{"formula": "Bi2MnTe4", "sg": "R-3m, no. 166", "xc": "PBE+D3(BJ)", "net magnetic moment [μB/atom]": 0.71}
{"formula": "MoNiSi", "sg": "F-43m, no. 216", "xc": "DFT (PBE)", "net magnetic moment [μB/atom]": 0.53}
{"formula": "ordered ScCoSn0.5Si0.5", "sg": "Fmm2, no. 42", "xc": "DFT (PBE)", "net magnetic moment [μB/atom]": 0.02}
{"formula": "Cl2Fe", "sg": "R-3m, no. 166", "xc": "PW91", "net magnetic moment [μB/atom]": 1.33, "experiment": "saturation moment per atom = 1.467 μB (single crystal, in a saturating field, 4.2 K, saturation magnetisation above the metamagnetic transition)"}
{"formula": "B2 CoFe", "case": "(110) face, 7.9 Å slab", "xc": "DFT (PBEsol)", "net magnetic moment [μB/atom]": 2.22}
{"formula": "FeMnNiPd", "sg": "P4mm, no. 99", "case": "(110) face, 7.6 Å slab", "xc": "DFT (PBEsol)", "net magnetic moment [μB/atom]": 1.92}
{"formula": "Al2NiTi", "sg": "I4/mmm, no. 139", "case": "(100) face, 6.5 Å slab", "xc": "DFT (PBE)", "remark": "doubtful", "net magnetic moment [μB/atom]": 0.20}
{"formula": "L12 Ni3Pt", "sg": "Pm-3m", "xc": "DFT (r2SCAN)", "net magnetic moment [μB/atom]": 0.66, "experiment": "saturation moment per atom = 0.415 μB (Cu3Au type, 0 K, ordered state)"}
{"formula": "CoMn2Ni", "sg": "P4/mmm, no. 123", "case": "(110) face, 8.1 Å slab", "xc": "DFT (LDA)", "net magnetic moment [μB/atom]": 1.99}
{"formula": "CoMoSi", "sg": "F-43m, no. 216", "case": "(110) face, 7.8 Å slab", "xc": "DFT (PBEsol)", "net magnetic moment [μB/atom]": 0.00}
{"formula": "Se2V", "sg": "P-3m1, no. 164", "xc": "PBE+D3(BJ)", "net magnetic moment [μB/atom]": 0.16}
{"formula": "MnSe2", "sg": "Pa-3", "xc": "DFT (LDA)", "remark": "not the ground state", "net magnetic moment [μB/atom]": 0.34, "experiment": "MnSe2 (P-3m1): saturation moment per atom = 1.3 μB (monolayer, film, approximate, MBE-grown on GaSe-seeded GaAs)"}
{"formula": "MnBi", "sg": "P63/mmc", "case": "(11-20) surface, 8.4 Å film", "xc": "DFT (PBEsol)", "net magnetic moment [μB/atom]": 1.78}
{"formula": "BrClH4MnO2", "sg": "Cm, no. 8", "xc": "HSEsol", "remark": "not the ground state", "net magnetic moment [μB/atom]": 0.56}
{"formula": "oP10-B4Fe", "case": "(010) face, 7.9 Å slab", "xc": "DFT (r2SCAN)", "net magnetic moment [μB/atom]": 0.11}
{"formula": "Ni", "case": "slab cut parallel to the (111) plane, about 12 Å thick, with palladium in place of the outermost nickel", "xc": "DFT (PBEsol)", "net magnetic moment [μB/atom]": 0.51}